First-principles data

- In3Ca2As3 in P4mm, +1% strain applied along the [110] axis: SevenNet-l3i5 (machine-learned potential) volume 26.0 Å³/atom
- AuLi4F5 in R-3m: PET-MAD-S 1.6 (machine-learned potential) volume 9.3 Å³/atom
- Ga3ScO6 in Cm, (001) plane strained biaxially by +1%: DFT (r2SCAN) volume 10.8 Å³/atom
- VHfS4 in I-4m2, at 5 GPa: DFT-PBEsol volume 17.6 Å³/atom
- Nb2Mo3 in I4/mmm: DFT (r2SCAN) volume 16.5 Å³/atom
- SnHf3O8 in P-43m: DFT (r2SCAN) volume 11.1 Å³/atom
- TaPb2RuO6 in Fm-3m: PET-OMat-S (machine-learned potential) volume 13.1 Å³/atom
- ThCr2Si2-type Pd2LaAs2: DFT (r2SCAN) volume 19.6 Å³/atom
- ordered YAl0.5In0.5N2 in I-4m2: MS2 volume 12.7 Å³/atom
- WO3 in P-42_1m: PET-OMat-S (machine-learned potential) (remark: doubtful) volume 14.4 Å³/atom [expt.: WO3 (P21/c): volume 13.24 Å³/atom (diffraction)]
- ordered TiSi0.75Ge0.25 in Fmmm, -1.2% strain applied along the [001] axis: DFT (r2SCAN) volume 14.8 Å³/atom
- WMoN2 in P3m1, +0.75% biaxial strain in the (0001) plane: DFT-PBE volume 10.3 Å³/atom
- ordered Hf0.5Zr0.5TaSi2 in Pmm2, (001) plane strained biaxially by +2%: DFT (r2SCAN) volume 17.1 Å³/atom
- Zr2PbBaO6 in Pmm2: DFT-PBEsol volume 14.5 Å³/atom
- LiNO3 in R-3c: PBEsol+D3(BJ) volume 9.2 Å³/atom
- Zn4CoHo in Pmma: DFT-PBE volume 16.5 Å³/atom
- VN in P63/mmc, started as P63/mmc: PET-OMat-S (machine-learned potential) volume 8.6 Å³/atom [expt.: VN (Fm-3m): volume 8.77 Å³/atom (diffraction)]
- Sn2BiKO6 in Amm2: SevenNet-l3i5 (machine-learned potential) volume 14.1 Å³/atom
- ordered Hf0.25Zr0.5Ti0.25O2 in Pm, (100) plane strained biaxially by -0.75%: DFT-PBEsol volume 11.0 Å³/atom
- Ni2Ge in P6_3/mmc, (0001) plane strained biaxially by -2%: WC volume 11.3 Å³/atom
- Mg4Zn3O7 in Imm2, +2% biaxial strain in the (010) plane: MACE-MPA-0+D3(BJ) (machine-learned potential) volume 9.8 Å³/atom
- GaB2N2P in Cm: DFT-PBEsol volume 13.0 Å³/atom
- SnTiBa2O6 in Pmm2, (001) plane strained biaxially by -1.5%: DFT-PBE volume 13.7 Å³/atom
- Ti2SiGe in Pmmm, at 10 GPa: PET-MAD-S 1.6 (machine-learned potential) volume 14.1 Å³/atom